First-principles data

crystal, symmetry, case, functional, remark, result, lab value
Pb2RuTaO6, "P4/mmm, no. 123", -, PBEsol, -, magnetization M 0.1 Bohr magnetons per atom, -
ordered Hf2In0.5Ga0.5, "C2/m, no. 12", on the lattice of Ti4InGa, r2SCAN, -, density of electronic states g(E) within roughly 0.2 eV on either side of the Fermi level 0.461 states/eV per atom, -
KYbO2, R-3m, -, DD-RSH-CAM, 4f levels left out, calculated lowest direct bandgap 7.225 eV, -
Pt7In, "Fm-3m, no. 225", -, MACE-MPA-0 (machine-learned potential), -, compression modulus 223 GPa, -
BiNbO4, "C2/c, no. 15", -0.75% biaxial strain in the (010) plane, r2SCAN, -, V/N 13 Å^3/atom, unstrained BiNbO4 (P-1): volume = 13.55 Å³/atom (diffraction)
AuVF6, "R-3, no. 148", on the lattice of AgVF6, r2SCAN, -, C11 30.28 GPa; C12 22.50 GPa; C13 20.67 GPa; C33 31.07 GPa; C44 -1.29 GPa, -
Pt2Pd3Si4, "P3m1, no. 156", at 10 GPa, r2SCAN+D3(BJ)-ATM+SOC, -, V/N 15 Å^3/atom, -
CoAl5, "P-62m, no. 189", -, optB88-vdW, -, V/N 15 Å^3/atom, -
PdAgSn6, "R-3, no. 148", -, PBEsol, -, V/N 24 Å^3/atom, -
AlB4NAs4, "R3m, no. 160", at 5 GPa, HSE06, -, V/N 13 Å^3/atom, -
MgAu2SnSe4, I-4, -, r2SCAN, -, V/N 27 Å^3/atom, -
Ag2Bi2O2SSe, "P4mm, no. 99", -, GW (G0W0@r2SCAN), -, calculated lowest direct bandgap 1.353 eV, -
C12H8AgN5O3, "C2, no. 5", -, r2SCAN+rVV10, doubtful: it includes the strain energy of another functional's geometry, E_f 0.0 eV per atom, -
K2NaUI6, Fm-3m, -, r2SCAN, -, magnetization M 0.3 Bohr magnetons per atom, -
Ni7AuSn8, P-3m1, -, PBEsol, -, E_f -0.3 eV per atom, -
CaPbSn2Te4, P2/m, -, PBEsol, -, V/N 32 Å^3/atom, -